Simulation summary

Ni<sub>2</sub>Cu<sub>3</sub>Al (space group Pm, monoclinic) (biaxially strained by +2.4% in the (001) plane) was studied in EAM (force field), where its volume equals 13 A^3/atom.
AlB2-type LuB<sub>2</sub> (biaxially strained by -0.5% in the (0001) plane) was studied in PET-MAD-S 1.6 (machine-learned potential), where its volume equals 11 A^3/atom. In the lab, unstrained LuB2 (P6/mmm) shows a volume of 11.26 Å³/atom (diffraction).